Computed values

r²SCAN gives tetragonal Fe₄Al₃ (I4/mmm) a bulk modulus of 141 GPa. r²SCAN gives VPd5 (Cmmm) a bulk modulus of 183 GPa. r²SCAN predicts that tetragonal Li₂AgSiO₄ (P4₂/m) has a bulk modulus of 91 GPa. r²SCAN+U gives rhombohedral Fe₆GeO₈ (R-3) a bulk modulus of 154 GPa. r²SCAN gives monoclinic V₄MnFe₂ (C2/m) a bulk modulus of 125 GPa. r²SCAN+rVV10 gives orthorhombic Pt₂InSb (Pmn2₁) a bulk modulus of 135 GPa. r²SCAN predicts that Be2SiO4 (Pc) has a bulk modulus of 144 GPa. Experiment gives Be2SiO4 (phenacite, R-3) a bulk modulus of 212.8 GPa (single crystal, 298 K, adiabatic). r²SCAN gives rhombohedral Pa₅Se₄S (R-3m) (nonmagnetic calculation) a bulk modulus of 120 GPa. r²SCAN gives orthorhombic MnCo₂As (Cmcm) a bulk modulus of 126 GPa. r²SCAN gives NbVMn6 (P4/mmm) a bulk modulus of 92 GPa. r²SCAN+U+rVV10 gives tetragonal Ba₄ZnScOsMoO₁₂ (P4/mmm) a bulk modulus of 157 GPa. r²SCAN gives hexagonal ScHfFe₆ (P-6m2) a bulk modulus of 143 GPa. r²SCAN predicts that rhombohedral Y₂ScFe₆Os₃B₆ (R-3m) has a bulk modulus of 198 GPa. r²SCAN predicts that ZnMn3O4 (I-42m) has a bulk modulus of 127 GPa. r²SCAN+U predicts that tetragonal Fe₃O₄ (P4₁) has a bulk modulus of 188 GPa. In experiments on Fe3O4 (cubic inverse spinel, Fd-3m), the bulk modulus is 181 GPa (300 K, X-ray diffraction in diamond anvil cell). r²SCAN gives tetragonal Mn₂Pd₄As (P-4m2) a bulk modulus of 127 GPa.